When Li7Ba2Au (space group R3m) (element: Ba) is calculated with a learned potential, harmonic, on a structure that the potential relaxed and DFT didn't, the frequency of the softest zone-centre optic mode with a machine-learning interatomic potential (negative when imaginary) is 24 1/cm, the maximum phonon frequency at Γ from a machine-learned interatomic potential (no NAC) is 354 1/cm, the lowest cell-doubling zone-boundary phonon frequency (MLIP, imaginary modes shown as negative) is 13 1/cm, the most negative phonon frequency (MLIP, 0 if no imaginary modes) is 0 1/cm, the maximum phonon frequency (machine-learning potential) is 359 1/cm and the MLIP-predicted mean phonon wavenumber is 180 1/cm.
When tetragonal Li$_2$CdBr$_4$ (space group No. 121) is calculated with r2SCAN+rVV10, the V/N is 28.0 Å3/atom.
When Ga4P4Se3S13 (space group P1) is calculated with r2SCAN+rVV10, the highest hole effective mass in any crystal direction is 2.26 m_0, the splitting between the top two valence bands at the VBM is 0.47 eV, the minimum energy separation to the next conduction band for states near the CBM is 0.02 eV, the closest approach in energy of the top valence band to the next lower band around the VBM is 0.34 eV, the magnitude of the exchange splitting of the conduction band edge is 0.00 eV and the absolute VBM offset between spin channels is 0.00 eV.
We ran r2SCAN meta-GGA on KB2P2 (space group Pmc21) and found that its plasma energy (minimum over polarisation directions) is 0.98 eV, its fraction of incident solar radiation absorbed by a flat surface is 53 %, its quasi-static Q$_{LSPR}$ (−ε$_1$/ε$_2$) at 633 nm is 0.00, its reflectivity at 633 nm is 55 %, its luminous transmittance in daylight (10 nm film) is 96 % and its polarization contrast in reflectance at 633 nm is 68 points.
When rock-salt silver(I) bromide (space group No. 225) is calculated with r2SCAN meta-GGA, the calculated density is 6.44 g cm⁻³ and the signed distance to the hull of all other phases (positive above) is -49 meV/atom. When it is measured, the density is 6.47 g/cm³ (face centered cubic).
We ran r2SCAN+rVV10 on trigonal Cs$_2$SrMgBr$_6$ (space group No. 164) and found that its E$_{form}$ is -2.06 eV/atom.
We ran r2SCAN+D4 on monoclinic Sc(SCN)$_2$Cl (space group No. 12) and found that its V/N is 21.9 Å3/atom.
When cubic IrGaSi (space group No. 216) (wavelength: 532, thickness: 10) is calculated with PBE, for the best-conducting or the mean polarisation, the lowest plasmon energy (best-conducting or mean polarization) is 19.51 eV.
We ran r2SCAN meta-GGA on SrPtP (space group P-6m2) (wavelength: 633, thickness: 10) and found that its plasma energy (minimum over polarisation directions) is 1.52 eV, its width of the transparency window above the lowest plasmon is 0.00 eV, its reflectivity at 633 nm is 59 %, its quasi-static Q$_{LSPR}$ (−ε$_1$/ε$_2$) at 633 nm is 0.99, its lightness L* is 80 and its CIELAB a* is 0.00.
When 2H-tantalum(IV) sulfide is calculated with r2SCAN+rVV10, for the best-conducting or the mean polarisation, the lowest plasmon energy (best-conducting or mean polarization) is 0.83 eV.
When trigonal Ba$_2$(IO$_3$)(OH)$_3$ (space group No. 157) is calculated with DD-r2SCANH with spin-orbit coupling, the offset of the lowest direct gap above the band gap computed with DD-r²SCANH is 0.15 eV.
When Sr3SnSeS3 (space group Cm) is calculated with a calculation of effective masses (r2SCAN on HSE06's structure, without spin-orbit coupling), the absolute VBM offset between spin channels is 0.00 eV and the r2SCAN mean effective mass m* of the heavier carrier type is 0.24 m_0.
When tetragonal SrRhGe$_3$ (space group No. 107) is calculated with r2SCAN, for the best-conducting or the mean polarisation, the lowest plasmon energy (best-conducting or mean polarization) is 15.35 eV.
We ran r2SCAN meta-GGA on potarite (PdHg) and found that its unscreened plasma frequency ω$_p$ from the r²SCAN functional is 6.70 eV, its 300 K resistivity of 8-nm-wide square nanowires calculated with the r²SCAN functional is 16.3 μΩ·cm, its phonon-limited resistivity at 77 K from the Ziman formula (r2SCAN) is 0.91 μΩ·cm, its temperature coefficient of the phonon-limited resistivity at 300 K in r2SCAN is 0.34 % per K, its r2SCAN Drude scattering time τ at 300 K is 25.4 fs and its resistivity anisotropy ρ$_{max}$/ρ$_{min}$ is 1.85.
We ran r2SCAN+rVV10 on SeOF2 (space group Pca21) and found that its net spin moment is 0.00 μB/atom.
We ran r2SCAN+rVV10 on orthorhombic GeO$_2$ (germanium oxide) (space group No. 40) and found that its V/N is 15.8 Å3/atom. Measurements on GeO2 (P42/mnm) find a volume of 9.26 Å³/atom (diffraction).
When rhombohedral BiCuO$_2$ (space group No. 166) is calculated with HSE06 hybrid DFT, the calculated minimum vertical gap between the valence and conduction bands is 3.00 eV, the calculated E$_g$^SOC is 1.30 eV, the calculated density is 7.36 g cm⁻³ and the signed distance to the hull of all other phases (positive above) is 105 meV/atom.
We ran r2SCAN meta-GGA on rhombohedral Y$_2$Rh$_3$Ga (space group No. 166) and found that its transport spin polarisation P$_t$ (negative for minority spin) is 0.0 %, its min. plasma freq. over all directions is 3.34 eV, its plasma frequency maximized over polarization directions is 4.89 eV, its ρλ is 16.3 10⁻¹⁶ Ω m², its resistivity–mean free path product along the most favorable axis is 11.7 10⁻¹⁶ Ω m² and its highest ρλ among the transport axes is 20.2 10⁻¹⁶ Ω m².
We ran r2SCAN meta-GGA on rhombohedral Na$_2$Li$_2$CaP$_2$ (space group No. 166) and found that its V/N is 19.5 Å3/atom.
When antifluorite magnesium stannide is calculated with HSE06 hybrid DFT, the calculated band gap is 0.20 eV. In the lab, it shows a band gap of 0.33 eV (C1).
We ran r2SCAN meta-GGA on hexagonal CsY$_3$Zn$_4$Te$_2$ (space group No. 194) and found that its calculated density is 5.50 g cm⁻³, its signed distance to the hull of all other phases (positive above) is 31 meV/atom, its cohesive energy per atom is 3.25 eV/atom and its density of states at the Fermi energy is 0.32 per eV per atom.
We ran r2SCAN+D4 on (HF)4(ClF) (space group Cm) and found that its E$_{form}$ is -1.40 eV/atom.
When monoclinic YBi$_2$S$_4$Br (space group No. 12) is calculated with r2SCAN+rVV10, the V/N is 24.9 Å3/atom.
We ran HSE06 hybrid DFT on ScCr3Se4S2 (space group P-1) and found that its net spin moment is 0.90 μB/atom.